crystal, symmetry, functional, formation energy [eV atom⁻¹], expt.
monoclinic Ga₂S₃, "Cc, monoclinic", GGA-PBE, -0.7, "formation enthalpy = -516 kJ/mol (298 K, thermochemical tables)"
NaY(CO₃)₂, "Pmc2₁, orthorhombic", r²SCAN, -2.3, -